How well do first-principles methods describe ThFe4P12 (Im-3)?

Lattice constant a
- calculated, DFT-r2SCAN: 7.781 Å
- calculated, DFT-PBEsol: 7.723 Å
- expt.: 7.8 Å (filled skutterudite)

Volume
- calculated, DFT-PBE: 13.99 Å³/atom
- calculated, DFT-r2SCAN: 13.86 Å³/atom
- calculated, DFT-PBEsol: 13.55 Å³/atom
- expt.: 13.96 Å³/atom (diffraction)